Computed values

revTPSS run on LiAgSe (P4/nmm), biaxially strained by +1% in the (001) plane finished: atomic volume = 18 A^3/atom
r2SCAN meta-GGA run on RuCo2Si6 (P-3m1), -1% biaxial strain in the (11-20) plane finished: atomic volume = 13 A^3/atom
PET-OMAD-S (machine-learned potential) run on InCuOTe (Pmm2) finished: atomic volume = 20 A^3/atom
r2SCAN meta-GGA run on W2C (Pnnm) finished: atomic volume = 12 A^3/atom
SevenNet-0 (machine-learned potential) run on LaCuS2 (P21/c), -1% uniaxial strain parallel to [010] finished: atomic volume = 21 A^3/atom; vs measured: unstrained LaCuS2 (P21/c): volume = 20.70 Å³/atom (diffraction)
revPBE+D3(BJ) run on CuAu-I ordered InGaAs2 (P-4m2) finished: atomic volume = 25 A^3/atom
DFT (PBEsol) run on BaCaHf2O6 (P4/mmm) finished: atomic volume = 14 A^3/atom
DFT (PBEsol) run on LiH (P63/mmc) finished: atomic volume = 9 A^3/atom; vs measured: LiH (Fm-3m): volume = 8.45 Å³/atom (diffraction)
vdW-DF run on HfSSe (P3m1), biaxially strained by +0.5% in the (0001) plane finished: atomic volume = 26 A^3/atom
DFT (PBE) run on Cr2TeO6 (P42/mnm) (remark: not the ground state) finished: atomic volume = 11 A^3/atom; vs measured: volume = 10.35 Å³/atom (diffraction)
MACE-MPA-0 (machine-learned potential) run on LaMnAl2 (P4/mmm) finished: atomic volume = 19 A^3/atom
r2SCAN meta-GGA run on Tl2SrPbI6 (C2/m), -4.5% biaxial strain in the (001) plane finished: atomic volume = 41 A^3/atom